formula & symmetry & case & lab value & theory & result \\
\hline
rhombohedral ordered In$_{0.75}$Al$_{0.25}$Sb & R3m & - & - & r²SCAN & a-axis length 4.567 Å; c-axis lattice parameter 44.79 Å; mass density 5.287 g/cm3; mean nearest-neighbour (NN) spacing 2.771 Å \\
monoclinic Sn$_{3}$Pb$_{3}$S$_{2}$Se$_{4}$ & C2 & ε$_{biax}$ = -0.5% in the (010) plane & - & r²SCAN & a-axis length 7.351 Å; cell parameter along the b axis 13.04 Å; c-axis lattice parameter 7.348 Å; mass density 6.793 g/cm3; mean nearest-neighbour (NN) spacing 2.861 Å; minimum distance from S to its nearest neighbors 2.734 Å \\
GaAlN2 & Pmc21 & - & - & r²SCAN & a-axis length 3.147 Å; cell parameter along the b axis 5.442 Å; c-axis lattice parameter 5.095 Å; mass density 4.747 g/cm3; mean nearest-neighbour (NN) spacing 1.902 Å; minimum distance from N to its nearest neighbors 1.885 Å \\
Cu2Al & P-3m1 & - & - & PBEsol & a-axis length 4.108 Å; c-axis lattice parameter 5.033 Å; mass density 6.958 g/cm3; mean nearest-neighbour (NN) spacing 2.483 Å \\
rhombohedral VAlO$_{3}$ & R$\bar{3}$ & - & - & r²SCAN & a-axis length 4.873 Å; c-axis lattice parameter 13.54 Å; mass density 4.504 g/cm3; mean nearest-neighbour (NN) spacing 1.882 Å \\
hexagonal LaCuO$_{2}$ & P6$_{3}$/mmc & ε$_{biax}$ = +1% in the (0001) plane & - & r²SCAN & a-axis length 3.882 Å; c-axis lattice parameter 11.22 Å; mass density 5.318 g/cm3; mean nearest-neighbour (NN) spacing 1.966 Å; minimum distance from O to its nearest neighbors 1.803 Å; first-shell O bond distance (max.) 1.803 Å \\
trigonal Nb$_{2}$W$_{3}$Mo$_{4}$ & P$\bar{3}$m1 & ε$_{biax}$ = +1% in the (0001) plane & - & r²SCAN & a-axis length 4.536 Å; c-axis lattice parameter 8.250 Å; mass density 12.66 g/cm3; mean nearest-neighbour (NN) spacing 2.722 Å; minimum distance from W to its nearest neighbors 2.712 Å; first-shell W bond distance (max.) 3.197 Å \\
alpha-V$_{2}$O$_{5}$ & - & - & a = 3.562 Å (12 K, X-ray powder diffraction, on the paper's own axes), density 3.36 g/cm³ (orthorhombic) & r²SCAN & a-axis length 3.541 Å; cell parameter along the b axis 11.52 Å; mass density 3.386 g/cm3; mean nearest-neighbour (NN) spacing 1.687 Å; first-shell O bond distance (max.) 2.028 Å \\